Calculated properties

AuCuSnBi [P3m1] was studied in MACE-MPA-0 (machine-learned potential), where its V/N equals 22.8 Å³/atom. Within GGA-PBEsol, NaLaSn₂O₆ [Fm3̄m] is found to have a V/N of 13.5 Å³/atom. β-lead dioxide was studied in GGA-PBEsol, where its V/N equals 14.2 Å³/atom. Experimentally, it has a volume of 13.88 Å³/atom (diffraction). Within PET-OMAD-S (machine-learned potential), ordered Hg₀.₅Zn₀.₅S [Cm] is found to have a V/N of 22.1 Å³/atom. Within DFT-LDA, TiPdSi₂ [P2₁/m] ((100) in-plane biaxial strain of +1.2%) is found to have a V/N of 14.6 Å³/atom. Within GGA-PBEsol, potassium cobalt fluoride [P4/mmm] (at p = 6 GPa) is found to have a V/N of 12.3 Å³/atom. Experiment gives KCoF3 (Pm-3m) at ambient pressure a volume of 13.49 Å³/atom (diffraction). Within PET-OMat-S (machine-learned potential), TaFePtNi [P4mm] is found to have a V/N of 14.1 Å³/atom. TiC [P63/mmc] (+1% biaxial strain in the (10-10) plane) was studied in PET-OMat-S (machine-learned potential), where its V/N equals 12.3 Å³/atom. When unstrained TiC (Fm-3m) is measured, the volume is 10.13 Å³/atom (diffraction). Within SevenNet-l3i5 (machine-learned potential), spinel Sc₂MnSe₄ (-1.5% [001] uniaxial strain) is found to have a V/N of 24.7 Å³/atom. ilmenite magnesium titanate (at p = 2.5 GPa) was studied in r²SCAN, where its V/N equals 10.1 Å³/atom. In experiments on MgTiO3 (R-3) at ambient pressure, the volume is 10.25 Å³/atom (diffraction). Within DFT-LDA, Ge₂SbGaTe₅ [P3m1] is found to have a V/N of 27.0 Å³/atom. Within rigid-ion Morse (force field), rutile tin dioxide [P4₂/mnm] ((001) in-plane biaxial strain of +0.5%) is found to have a V/N of 12.1 Å³/atom. As measured, unstrained SnO2 (P42/mnm) has a volume of 11.97 Å³/atom (diffraction). ordered W₀.₈₇₅Mo₀.₁₂₅ [C2/m] (+0.8% [010] uniaxial strain) was studied in SevenNet-l3i5 (machine-learned potential), where its V/N equals 16.2 Å³/atom. Sc₃GaO₆ [R3] was studied in MACE-MPA-0 (machine-learned potential), where its V/N equals 11.5 Å³/atom. ordered Ga₁.₅Al₀.₅O₃ [Cm] ((010) in-plane biaxial strain of -2.25%) was studied in GFN1-xTB (tight binding), where its V/N equals 10.8 Å³/atom. Within GFN1-xTB (tight binding), TiNbS4 [Cmmm] is found to have a V/N of 18.6 Å³/atom. ordered Sn₀.₂₅Ge₀.₇₅ [P4̄m2] ((100) in-plane biaxial strain of +1%) was studied in optB88-vdW, where its V/N equals 27.7 Å³/atom. Within GGA-PBEsol, CuBiF₄ [Cmmm] (at p = 8 GPa) is found to have a V/N of 13.9 Å³/atom. TeSe [C2] (ordered C2 structure with 100% unlike-atom pairs) was studied in PET-MAD-S 1.6 (machine-learned potential), where its V/N equals 32.6 Å³/atom. AlB₃N₂P₂ [Cm] was studied in PET-MAD-S 1.6 (machine-learned potential), where its V/N equals 10.1 Å³/atom. ordered PbHf₀.₅Zr₀.₅O₃ [I4mm] ((110) in-plane biaxial strain of -1%) was studied in r²SCAN, where its V/N equals 14.2 Å³/atom. Within GGA-PBE, silica [Fd3̄m] ((110) in-plane biaxial strain of +1%) is found to have a V/N of 17.5 Å³/atom. Experimentally, unstrained SiO2 (Fd-3m) has a volume of 15.04 Å³/atom (diffraction). Within MACE-MPA-0 (machine-learned potential), VAsBr [Cmmm] (at 2 GPa) (remark: doubtful: it relaxed to a cell whose proportions differ from the given one's by over 8%) is found to have a V/N of 22.3 Å³/atom. Within r²SCAN, tetragonal perovskite BTO is found to have a V/N of 13.1 Å³/atom. When it is measured, the volume is 12.81 Å³/atom (298 K, diffraction).